Calculations on C2Si (space group P3m1) (-3.6% biaxial strain in the (0001) plane) with HSE06@PBE yield a theoretical band gap of 1.7 eV.

Calculations on CaSrO2 (space group P4/mmm) with r2SCAN0 yield a theoretical band gap of 6.0 eV.

With r²SCAN, we obtain for Al2LuLaO6 (space group R32) ((0001)-plane biaxial strain: +1%) a theoretical band gap of 5.4 eV.

Calculations on SnCuBaO4 (space group I4mm) (pressurized to 5 GPa) with GGA-PBEsol yield a theoretical band gap of 0.0 eV.

With LDA (VWN), we obtain for YAlO3 (space group R-3c) (+1.5% biaxial strain in the (0001) plane) a theoretical band gap of 4.8 eV.

Calculations on Al5PAs4 (space group R3m) ((0001)-plane biaxial strain: +1%) with HSE06 yield a theoretical band gap of 2.1 eV.

Calculations on perovskite TaKO3 with mBJ yield a theoretical band gap of 3.5 eV. Measurements on it find a band gap of 3.5 eV (powder, diffuse reflectance).

With GGA-PBE, we obtain for Mo6NiRh (space group Pm-3) (+2% biaxial strain in the (110) plane, other dimensions held) a theoretical band gap of 0.0 eV.

Calculations on AlGaBAs3 (space group P3m1) ((0001)-plane biaxial strain: +0.8%) with GW (G₀W₀@PBE) yield a theoretical band gap of 0.7 eV.

Calculations on InAuCl4 (space group C2/m) with HSE06@PBE yield a theoretical band gap of 2.0 eV.

With GW (G₀W₀@LDA), we obtain for HfSSe (space group P3m1) ((0001)-plane biaxial strain: +1.5%) a theoretical band gap of 1.4 eV.

Calculations on AlScO3 (space group R32) (uniaxial strain ∥ [0001]: +2%) with GGA-PBE yield a theoretical band gap of 4.5 eV.

Calculations on W3MoS6Se2 (space group Cm) with PBE+D3(BJ) yield a theoretical band gap of 0.8 eV.

With GW (G₀W₀@PBE), we obtain for Al3BN4 (space group P3m1) (pressurized to 6 GPa) a theoretical band gap of 6.1 eV.

Calculations on CsLiH4SO5 (space group Cm) with HSE06@PBE yield a theoretical band gap of 5.7 eV.

Calculations on TaSiC2 (space group P3m1) (+2.25% shear deformation between [11-20] and [1-100]) with GGA-PBEsol yield a theoretical band gap of 0.0 eV.

With revPBE, we obtain for a sheet of CoBr2 (+2.4% uniaxial strain along a shortest lattice vector) a theoretical band gap of 0.2 eV.

With GGA-PBE, we obtain for CrCd2O4 (space group I4/mmm) (pressurized to 15 GPa) a theoretical band gap of 0.0 eV.

With GW (G₀W₀@PBE), we obtain for PtSnS4 (space group P2/m) a theoretical band gap of 1.5 eV.

With optB88-vdW, we obtain for Ta (space group Im-3m) a theoretical band gap of 0.0 eV. In experiments on it, the band gap is 0 eV (a metal, no gap).

Calculations on Cd6S5Se (space group Cm) ((001) biaxial strain, ε_∥ = +3%, ε_⊥ = 0) with RPBE yield a theoretical band gap of 0.9 eV.

Calculations on Nb6NiZn (space group Pm-3) with LAK yield a theoretical band gap of 0.0 eV.

With GGA-PBEsol, we obtain for Co3La2 (space group Cmce) (uniaxial strain ∥ [001]: +2.4%) a theoretical band gap of 0.0 eV.

Calculations on tetragonal ZrO2 ((110)-plane biaxial strain: -1.5%) with B3LYP yield a theoretical band gap of 5.9 eV. As measured, unstrained ZrO2 (tetragonal, P42/nmc) has a band gap of 5.8 eV.